DFT results

* Al3 Ga1 P3 Sb1 (space group Pmm2, no. 25): HSE06 calculated E_gap 1.36 eV
* Cu1 K1 Na4 O2 Se1 (space group P4/mmm, no. 123), +1.5% uniaxial strain parallel to [001]: HSE06 calculated E_gap 2.75 eV
* yttrium manganese zinc carbide Y₂MnZnC (space group P4/mmm, no. 123): HSEsol calculated E_gap 0.00 eV
* tungsten niobium telluride WNbTe₄ (space group Amm2, no. 38): HSE06 calculated E_gap 0.00 eV
* TaRu₅ intermetallic (space group P-62m, no. 189): WC calculated E_gap 0.00 eV
* magnesium arsenide MgAs₂ (space group I4₁22, no. 98): HSEsol calculated E_gap 1.42 eV
* Ag2ZnSiS4 (space group Pmn21), +2% biaxial strain in the (001) plane: SCAN+rVV10 calculated E_gap 1.69 eV; vs experimental value: unstrained Ag2ZnSiS4 (Pc): optical gap 3.28 eV (at an unstated temperature, by diffuse reflectance spectroscopy)
* Ba6NaCd2In3 (space group Immm), -1% biaxial strain in the (010) plane: r2SCAN calculated E_gap 0.00 eV
* palladium nickel copper silicide PdNiCuSi (space group I-4m2, no. 119): PBEsol calculated E_gap 0.00 eV
* cesium potassium gold antimonide CsKAuSb (space group P2₁/m, no. 11), under 2 GPa: PBEsol calculated E_gap 0.83 eV
* As1 Cu2 S4 Zn1 (space group I-42m, no. 121): SG4 calculated E_gap 0.00 eV
* sodium lithium gold fluoride NaLiAu₂F₈ (space group C2/m, no. 12), ε_biax = +3.6% in the (001) plane, all other strains zero: HSE06 calculated E_gap 4.57 eV
* BiSb3S2Te4 (space group R3m): HISS calculated E_gap 0.97 eV
* lonsdaleite (C) (space group P6₃/mmc, no. 194): r2SCAN-L calculated E_gap 3.60 eV; vs experimental value: C (diamond, Fd-3m): band gap 5.48 eV (298 K)
* cadmium mercury zinc telluride CdHg₂ZnTe₄ (space group I-4, no. 82): vdW-DF-cx calculated E_gap 0.00 eV
* CH4 (space group C2/c), at 8 GPa: HSE06 calculated E_gap 9.85 eV